Calculated properties

When BaPdS2 [Cmcm] (-3% biaxial strain in the (001) plane, other dimensions held) is calculated with PBE0, the calculated minimum direct band gap is 2.168 eV.
When Co2Fe3NiPt6 [Amm2] (at a pressure of 3 GPa) is calculated with PBEsol+DMFT, the largest long-lived d-shell local moment in the paramagnetic state is 2.608 μ_B and the largest instantaneous d-shell moment m_inst is 2.834 μ_B.
When Ga2Hf3Ni4Sb2Zr [C2] is calculated with PBEsol, the mean atomic volume is 17 Å3/atom.
When AsNpS [P4/nmm] (+0.5% isotropic strain within the (001) plane) is calculated with PBEsol, the net magnetization is 1.2 μB per atom.
We ran r²SCAN on B2 AlRe (in the MnAl lattice) and found that its ⟨dNN⟩ is 2.629 Å and its mean distance between the rhenium site and the 8 closest atoms is 2.629 Å.
We ran DSH on FeLiO6Sn2 [R3] (UUD spin structure) and found that its calculated energy gap is 4.6 eV.
We ran PBEsol on YSc2Al2N5 [R3m] and found that its mean atomic volume is 11 Å3/atom.
We ran HSE12 on MnFe3PtNi [Pmm2] (at 2.5 GPa) and found that its net magnetization is 2.4 μB per atom.
When W4Te7S [Pm] is calculated with r²SCAN+D3(BJ), the mean atomic volume is 25 Å3/atom.
When Cd2K2PbTe4 [C2/m] is calculated with HSE06, the calculated minimum direct band gap is 2.042 eV.
We ran MACE-MPA-0 (machine-learned potential) on Al3Ca3O14SbSn2 [P321] and found that its lowest q = 0 optical phonon frequency ν_opt (minus sign if imaginary) is -52.34 cm⁻¹.
When MoN4Ru2V [P-3m1] is calculated with r²SCAN, the N(E) within ~0.2 eV of EF is 0.798 states/eV per atom.
We ran HSE06+D3(BJ) on S4TaY [P2/m] and found that its formation enthalpy is -1.6 eV atom⁻¹.
When Ag2Li7Mg5Ni4 [Cm] (+1% isotropic strain within the (001) plane) is calculated with HSEsol, the N(E) within ~0.4 eV of EF is 0.318 states/eV per atom.
We ran LDA on Fe3Ge [Pm-3m] (ε_[001] = +1%, uniaxial) and found that its N(E) within ~0.2 eV of EF is 1.152 states/eV per atom, its Fermi-surface average of vF is 1.856 10⁵ m/s, its spin polarization near the Fermi level is -42.46 %, its largest single-site spin moment (m_max) is 1.881 μ_B, its magnetocrystalline anisotropy per atom (positive favours an easy axis over an easy plane) is 0.019 meV per atom and its magnetocrystalline anisotropy constant K (K > 0 for an easy axis) is 0.268 MJ/m³. As measured, unstrained Fe3Ge (Pm-3m) has an ordered moment of 2.2 μB (for Fe, by magnetisation measurements).
When Ni2O7V2 [C2/c] is calculated with PBEsol0 (remark: not the ground state), the largest single-site spin moment (m_max) is 1.710 μ_B.
When Ge2NbTi2 [P4/mbm] is calculated with r²SCAN+SOC, the mean atomic volume is 16 Å3/atom.
When Cr3Ni [Pm-3n] (+1% biaxial strain in the (001) plane) is calculated with PBEsol, the N(E) within ~0.2 eV of EF is 1.471 states/eV per atom, the E_strain is 3.652 meV per atom and the average in-plane normal stress (+ tensile, − compressive) is 5.412 GPa.
We ran LDA on As4GeIn2Zn [I-42m] and found that its mean atomic volume is 24 Å3/atom.
We ran HSE06 on BiO6SbSr2 [R-3] and found that its mean atomic volume is 15 Å3/atom.
We ran PET-OMat-S+D3(BJ) (machine-learned potential) on Ag2LaSSbTe3 [Pm] and found that its lowest q = 0 optical phonon frequency ν_opt (minus sign if imaginary) is 29.60 cm⁻¹.
When AuCs2H5 [I4mm] (-3% biaxial strain parallel to (001), zero out-of-plane strain) is calculated with TASK, the calculated energy gap is 2.5 eV.
We ran vdW-DF on SSeTeZn3 [Imm2] (ε = +3% along [010], all other strain components zero) and found that its electron band mass is 0.12 m0.
When Al5Ir3Pt2 [P4/mmm] (+1% isotropic strain within the (001) plane) is calculated with HSE06, the N(E) within ~0.2 eV of EF is 0.179 states/eV per atom.